Simulation summary

When MoCoBa2O6 (Fm-3m) is calculated with GGA-PBEsol, the D(E) averaged from about 0.2 eV below to about 0.2 eV above EF is 0.426 states/eV per atom, the electron spin polarization in an energy window around EF is -99.94 % and the maximum atom-resolved spin moment is 2.572 μ_B. In the lab, MoCoBa2O6 (Fm-3m) shows an ordered moment of 2 μB (for Co, 4 K, neutron diffraction).
We ran PBE+D3(BJ) on SbVSe4 (P3m1) and found that its D(E) averaged from about 0.2 eV below to about 0.2 eV above EF is 0.578 states/eV per atom, its electron spin polarization in an energy window around EF is 41.58 % and its maximum atom-resolved spin moment is 1.295 μ_B.
We ran WC on Heusler AlCo2V and found that its D(E) averaged from about 0.2 eV below to about 0.2 eV above EF is 0.533 states/eV per atom, its mean Fermi speed is 2.370 10⁵ m/s, its electron spin polarization in an energy window around EF is 82.23 % and its maximum atom-resolved spin moment is 0.876 μ_B. Measurements on AlCo2V (Fm-3m) find an ordered moment of 0.92 μB (for Co).
We ran AM05 on tetragonal tungsten silicide (I4/mmm) (under uniaxial strain of +2.4% in the [110] direction, other dimensions fixed) and found that its D(E) averaged from about 0.2 eV below to about 0.2 eV above EF is 0.086 states/eV per atom.
We ran GGA-PBE on RbBaInP2 (P-4m2) (remark: doubtful) and found that its D(E) averaged from about 0.2 eV below to about 0.2 eV above EF is 0.153 states/eV per atom.
We ran DFT-LDA on 1T-platinum(IV) selenide (under uniaxial strain of +2.4% in the [1-100] direction, other dimensions fixed) and found that its D(E) averaged from about 0.2 eV below to about 0.2 eV above EF is 0.253 states/eV per atom, its E_strained − E_unstrained is 6.609 meV/atom and its tension-positive uniaxial stress is 4.299 GPa.
We ran GGA-PBE on WNb (Pm-3m) and found that its D(E) averaged from about 0.2 eV below to about 0.2 eV above EF is 0.628 states/eV per atom and its energy relative to the P21/m phase is 8.21 meV/atom.
When Sb2S2Te (I4/mmm) (under 6 GPa) is calculated with GGA-PBE (remark: doubtful), the D(E) averaged from about 0.2 eV below to about 0.2 eV above EF is 0.111 states/eV per atom.
We ran r²SCAN on GaAuPAs (Pmm2) and found that its D(E) averaged from about 0.2 eV below to about 0.2 eV above EF is 0.327 states/eV per atom and its mean Fermi speed is 7.317 10⁵ m/s.
When Nb2Hf3N5 (R-3m) (under 6 GPa) is calculated with r²SCAN, the D(E) averaged from about 0.2 eV below to about 0.2 eV above EF is 0.327 states/eV per atom.
We ran WC on PtPdGeSi (Pmn21) and found that its D(E) averaged from about 0.2 eV below to about 0.2 eV above EF is 0.246 states/eV per atom.
We ran rVV10 on MgGe2SnO5 (P3m1) and found that its D(E) averaged from about 0.2 eV below to about 0.2 eV above EF is 0.086 states/eV per atom.
When CoNiSi4 (R-3m) is calculated with r2SCAN+rVV10, the D(E) averaged from about 0.2 eV below to about 0.2 eV above EF is 0.165 states/eV per atom.
We ran GGA-PBE on TiHfGe2 (Cmmm) and found that its D(E) averaged from about 0.2 eV below to about 0.2 eV above EF is 0.475 states/eV per atom and its mean Fermi speed is 3.844 10⁵ m/s.
We ran PW91 on alpha-cobalt metal (P6_3/mmc) (under biaxial strain of -1.6% in the (0001) plane) and found that its D(E) averaged from about 0.2 eV below to about 0.2 eV above EF is 0.915 states/eV per atom, its electron spin polarization in an energy window around EF is -65.11 %, its maximum atom-resolved spin moment is 1.558 μ_B and its mean in-plane stress (negative in compression) is -8.424 GPa. Experiment gives unstrained Co (P63/mmc) an ordered moment of 1.71 μB (powder, for Co).
We ran r²SCAN on MoZr3N2 (Imm2) and found that its D(E) averaged from about 0.2 eV below to about 0.2 eV above EF is 0.502 states/eV per atom.
We ran GGA-PBE on NiCo2Fe (P4/mmm) (under biaxial strain of -1% in the (100) plane) and found that its D(E) averaged from about 0.2 eV below to about 0.2 eV above EF is 0.895 states/eV per atom, its mean Fermi speed is 3.068 10⁵ m/s, its electron spin polarization in an energy window around EF is -56.24 % and its maximum atom-resolved spin moment is 2.620 μ_B.
We ran RPBE on Hg2SSe (Amm2) (under 1 GPa) and found that its D(E) averaged from about 0.2 eV below to about 0.2 eV above EF is 0.370 states/eV per atom and its mean Fermi speed is 5.411 10⁵ m/s.
We ran PW91+SOC on Nb3TaSe6 (Pm) (under biaxial strain of +2% in the (001) plane) and found that its D(E) averaged from about 0.2 eV below to about 0.2 eV above EF is 0.449 states/eV per atom.
We ran GGA-PBE on CoTa (P-6m2) and found that its D(E) averaged from about 0.2 eV below to about 0.2 eV above EF is 1.301 states/eV per atom, its mean Fermi speed is 2.815 10⁵ m/s, its electron spin polarization in an energy window around EF is -21.88 % and its maximum atom-resolved spin moment is 0.806 μ_B.
When WTaS4 (P-6m2) is calculated with rSCAN, the D(E) averaged from about 0.2 eV below to about 0.2 eV above EF is 0.376 states/eV per atom.
When Pt4GeSi (C2/m) (under 6 GPa) is calculated with r²SCAN, the D(E) averaged from about 0.2 eV below to about 0.2 eV above EF is 0.232 states/eV per atom.
We ran GGA-PBE on V3C2F (P-4m2) and found that its D(E) averaged from about 0.2 eV below to about 0.2 eV above EF is 0.838 states/eV per atom, its electron spin polarization in an energy window around EF is 18.54 % and its maximum atom-resolved spin moment is 0.654 μ_B.
We ran GGA-PBE on TiZrN2 (R-3m) (under 10 GPa) and found that its D(E) averaged from about 0.2 eV below to about 0.2 eV above EF is 0.388 states/eV per atom.